DFT results

1. trigonal Hf2S2SeTe in P3m1: r²SCAN+rVV10 DOS within ~0.2 eV of E_F 0.190 states/eV per atom
2. orthorhombic SiSn in Pmma: BLYP lowest Γ-point phonon frequency excluding acoustic modes (imaginary reported as negative) 70.81 cm-1
3. triclinic HgO14P4V2 in P-1, (010) in-plane biaxial strain of -2%: AM05 magnetic moment per atom 0.14 μB/atom
4. cubic TiW in Pm-3m, (001) in-plane biaxial strain of +1%: GGA-PBE lowest Γ-point phonon frequency excluding acoustic modes (imaginary reported as negative) 233.3 cm-1
5. orthorhombic O3RbTa in Amm2: GW (G0W0 from PBE) theoretical minimum direct band gap 4.353 eV
6. hexagonal GeInP in P63/mmc: GGA-PBE (remark: doubtful: it relaxed to a cell whose proportions differ from the given one's by over 8%) cell volume per atom 23.2 A^3/atom
7. trigonal As4In6PSb in P3m1, under uniaxial strain of -1.2% in the [0001] direction: GGA-PBE cell volume per atom 29.9 A^3/atom
8. orthorhombic FeNi2 in Cmcm: GGA-PBE ΔE_f -0.06 eV per atom
9. Pb2O3 in Cmcm, +2% uniaxial strain along [100]: PBE+D3 average electron effective mass 0.58 m₀
10. willemite-II N4Si3 in I-43d, (001) in-plane biaxial strain of +2%: r²SCAN+rVV10 cell volume per atom 9.7 A^3/atom; vs expt.: unstrained N4Si3 (P63/m): volume 10.39 Å³/atom (150 K, diffraction)
11. trigonal FeMo2 in P-3m1, P-3m1 atomic arrangement with 67% mixed pairs: PET-OMat-S (machine-learned potential) G_VRH 63.43 GPa, modulus of elasticity (Hill average) 172.7 GPa, single-crystal elastic constant C11 317.4 GPa, single-crystal elastic constant C12 159.8 GPa, single-crystal elastic constant C13 142.5 GPa, single-crystal elastic constant C33 345.6 GPa
12. rhombohedral FeNi3 in R-3m, (0001) in-plane biaxial strain of -2%: EAM (force field) cell volume per atom 10.7 A^3/atom; vs expt.: unstrained FeNi3 (Pm-3m): volume 11.14 Å³/atom (diffraction)
13. Ga2PAs in Pmn21: PBE0 theoretical E_gap 2.62 eV; vs expt.: Ga2PAs (alloy, F-43m): band gap 2.0 eV (300 K)
14. CsCl-type MnPd: GGA-PBEsol (remark: not the ground state) magnetic moment per atom 2.23 μB/atom
15. tetragonal Ba2O6ScTa in P4/mmm: MACE-MPA-0 (machine-learned potential) G_VRH 90.90 GPa, modulus of elasticity (Hill average) 226.1 GPa, single-crystal elastic constant C11 290.3 GPa, single-crystal elastic constant C12 90.57 GPa, single-crystal elastic constant C13 81.44 GPa, single-crystal elastic constant C33 242.4 GPa
16. hexagonal FeS4Ta in P-6m2: LDA magnetic moment per atom 0.22 μB/atom
17. trigonal O4SiSn in P-3m1, using the TiSiO4 cell parameters: PBEsol+U theoretical minimum direct band gap 2.466 eV
18. tetragonal SeSn2Te in P4/mmm, using the Pb2TeSe cell parameters: rev-vdW-DF2 compression modulus 34 GPa
19. Li2TiO3 in Immm, +2.25% shear strain between [001] and [100]: rigid-ion Morse (force field) E(ε) − E(0) 0.553 meV/atom, σ_shear 0.883 GPa
20. monoclinic Al2Ga2PSb3 in Pm, (001) in-plane biaxial strain of +0.75%: MACE-MPA-0+D3(BJ) (machine-learned potential) (remark: without LO-TO splitting) highest phonon wavenumber at q = 0 (without LO–TO splitting) 401 cm-1
21. rhombohedral GeMgN2 in R3m: MACE-MPA-0 (machine-learned potential) compression modulus 123 GPa
22. NbO2 in I41/amd, -1.5% biaxial strain in the (001) plane, other dimensions held: r²SCAN DOS within ~0.2 eV of E_F 0.215 states/eV per atom, E(ε) − E(0) 13.01 meV/atom, direction-averaged in-plane stress σ_ip (positive for tension) -12.37 GPa
23. tetragonal O4SiZr in P4/nbm: MACE-MPA-0+D3(BJ) (machine-learned potential) cell volume per atom 10.0 A^3/atom; vs expt.: O4SiZr (I41/amd): volume 10.91 Å³/atom (diffraction)
24. HgZnSe2 in P3m1, at 4.5 GPa: r²SCAN volume change -6.740 %
25. cubic FeNdO3 in Pm-3m, pressurized to 20 GPa: GGA-PBEsol (remark: not the ground state) theoretical E_gap 0.00 eV; vs expt.: FeNdO3 (orthorhombic, Pnma) at ambient pressure: optical gap 2.06 eV
26. tetragonal GeO2, biaxially strained by +2% in the (100) plane, cell otherwise fixed: GGA-PBE mean nearest-neighbor separation 1.926 Å, distance from oxygen to the closest atom in its first coordination shell 1.926 Å, longest center-to-vertex distance in the O coordination polyhedron 1.975 Å
27. trigonal C2SiTi in P3m1, (0001) in-plane biaxial strain of -0.8%: GGA-PBEsol lattice parameter a 3.178 Å, c-axis lattice parameter 20.94 Å, mass per unit volume 3.626 g/cm³, mean nearest-neighbor separation 1.916 Å, distance from titanium to the closest atom in its first coordination shell 1.964 Å, longest center-to-vertex distance in the Ti coordination polyhedron 2.092 Å
28. rhombohedral Co3GeIrSi3 in R3, pressurized to 10 GPa: GGA-PBEsol volume change -3.788 %
29. monoclinic Sb2Se5Sn2 in Cm: GGA-PBEsol theoretical E_gap 0.00 eV
30. hexagonal GePd6Si2 in P-6, (0001) in-plane biaxial strain of -1.5%: PBE+D2 (remark: doubtful: the k-mesh, or the interpolation on it, may be too coarse) DOS within ~0.2 eV of E_F 0.226 states/eV per atom
31. cubic Ca3Cl3N in Pm-3m, pressurized to 2 GPa: PBE+D3(BJ) theoretical minimum direct band gap 1.390 eV
32. rhombohedral CMoSiTa in R3m: SevenNet-l3i5 (machine-learned potential) ΔE_f -0.36 eV per atom